Simulation summary

GdCo2B6 (gadolinium cobalt boride) (space group Immm, No. 71) | r²SCAN | volume 9 Å³/atom
SrLa3Al8 intermetallic (space group P-4m2, No. 115) | r²SCAN | volume 23 Å³/atom
MgAlB2 (magnesium aluminum boride) (space group R3m, No. 160) | r²SCAN | volume 11 Å³/atom
CsBi2CuS4 (cesium bismuth copper sulfide) (space group Cmc2_1, No. 36) | PBE | volume 28 Å³/atom; vs experiment: volume = 26.35 Å³/atom (diffraction)
Mn7Co3Ga2C2 (manganese cobalt gallium carbide) (space group I4/mmm, No. 139) | r²SCAN | volume 12 Å³/atom
Hg2NiWO6 (space group R3) | r²SCAN+U | volume 14 Å³/atom
NiGe (space group P4/nmm) | r²SCAN | volume 13 Å³/atom; vs experiment: NiGe (Pnma): volume = 13.40 Å³/atom (diffraction)
Li4U3Bi4 intermetallic (space group P-3m1, No. 164) | PBE | volume 26 Å³/atom
Tl2VO2(AsO4) (space group Pmc21) | r²SCAN | volume 17 Å³/atom
LiBF4 (space group Cmcm) | r²SCAN | volume 10 Å³/atom; vs experiment: LiBF4 (P3121): volume = 12.67 Å³/atom (200 K, diffraction)
ScMnGe (space group P-62m) | PBE | volume 16 Å³/atom
AlCl5NP (space group P-1, No. 2) | r²SCAN+D4 | volume 26 Å³/atom
Ba4SbI5 (space group Immm) | r²SCAN+rVV10 | volume 48 Å³/atom
Cs2Cu2TiSe4 (cesium copper titanium selenide) (space group P4_2/mcm, No. 132) | r²SCAN | volume 28 Å³/atom; vs experiment: volume = 27.08 Å³/atom (153 K, diffraction)
CaSnSe2 (calcium tin selenide) (space group R-3m, No. 166) | r²SCAN | volume 27 Å³/atom
CrLaOSe2 (space group Pnma, No. 62) | PBE | volume 20 Å³/atom
BeC2Li2O6 (space group R3, No. 146) | r²SCAN | volume 10 Å³/atom
Br3Li6N (space group Fm-3m, No. 225) | r²SCAN+rVV10 | volume 18 Å³/atom; vs experiment: volume = 17.59 Å³/atom (diffraction)
AsLiNa2S4 (space group I-42m, No. 121) | HSE06 | volume 23 Å³/atom
NaNb2O4 (sodium niobium oxide) (space group Pmm2, No. 25) | r²SCAN | volume 13 Å³/atom
BaPt(CN)4 (space group C2/m) | r²SCAN+rVV10 | volume 23 Å³/atom
aluminium tungstate (Al2W3O12) (space group R3, No. 146) | r²SCAN | volume 17 Å³/atom
NaNi3AlO8 (sodium nickel aluminum oxide) (space group P-3m1, No. 164) | r²SCAN+rVV10 | volume 10 Å³/atom
Na2ReCl6 (sodium rhenium chloride) (space group P-1, No. 2) | r²SCAN+rVV10 | volume 23 Å³/atom
ZrGeO4 (space group I41/a) | r²SCAN | volume 10 Å³/atom; vs experiment: volume = 10.41 Å³/atom (diffraction)
MnAlSi (manganese aluminum silicide) (space group P4/nmm, No. 129) | PBE | volume 12 Å³/atom
Ti2TaO6 (space group P42/mnm) | r²SCAN | volume 11 Å³/atom
RbBaAlF6 (rubidium barium aluminum fluoride) (space group P3m1, No. 156) | HSE06 | volume 14 Å³/atom
hexagonal tungsten bronze ferric fluoride | r²SCAN+U | volume 15 Å³/atom; vs experiment: FeF3 (R-3c): volume = 12.98 Å³/atom (diffraction)
rhombohedral lanthanum oxide fluoride (space group R-3m, No. 166) | vdW-DF3-opt2 | volume 16 Å³/atom; vs experiment: volume = 15.96 Å³/atom (diffraction)
Ni7O8 (nickel oxide) (space group P4/mmm, No. 123) | r²SCAN+U+rVV10 | volume 9 Å³/atom
monoclinic double perovskite NbO6SmSr2 | r²SCAN | volume 15 Å³/atom